Q: What does DFT (r2SCAN) give for U3Co2Ge7 [Cmmm, No. 65]?
A: The formation energy is -0.40 eV per atom.

Task: estimate the DFT (r2SCAN) result for MnMoN [I41md].
Answer: spin polarisation of a current along its best direction 9 %, largest altermagnetic splitting 1.51 eV, mean altermagnetic splitting 0.183 eV and lead of the best altermagnetic order over the best other 85.0 meV per magnetic atom

Q: What does r²SCAN+rVV10 give for Cs3Bi2Br9 [R32, No. 155]?
A: The volume is 41.3 Å³ per atom.
Experimentally, Cs3Bi2Br9 (P-3m1) has a volume of 38.79 Å³/atom (diffraction).

Q: What does DFT (r2SCAN) give for K2LaNpO6 [Fm-3m, No. 225]?
A: The formation energy is -2.82 eV per atom.

Task: estimate the evGW0 result for Cs3Au3As2 [R-3m, No. 166].
Answer: theoretical band gap 2.24 eV

Q: What does DFT (r2SCAN) give for K17Pb2 [C2/m, No. 12]?
A: The density is 1.35 g/cm³, the energy above competing phases is 22 meV/atom, the cohesive energy is 1.11 eV/atom and the states at Fermi level is 0.58 per eV per atom.

Task: estimate the DFT-PBE result for LiZnP [F-43m].
Answer: theoretical least direct gap 1.52 eV

Q: What does DFT-PBE give for MoPt3 [P6_3/mmc, No. 194]?
A: The volume is 15.6 Å³ per atom.

Q: What does DFT-PBE give for Li4Mo3O8 [R3m, No. 160]?
A: The theoretical least direct gap is 1.50 eV.

Q: What does DFT (r2SCAN) give for Er7Au2 [C2/c, No. 15] (remark: 4f moments left out; the magnetic order is undecided)?
A: The largest atomic moment is 0.28 μB, the magnetisation is 0.05 T and the size of the spin polarisation at Fermi level is 16 %.

Q: What does r²SCAN+rVV10 give for Th(PO4)Cl [P2_1/c, No. 14]?
A: The density is 5.59 g/cm³ and the cohesive energy is 6.37 eV/atom.

Task: estimate the DFT (r2SCAN) result for PbO2 [Pnma, No. 62].
Answer: volume 14.7 Å³ per atom
In experiments on PbO2 (P42/mnm), the volume is 13.88 Å³/atom (diffraction).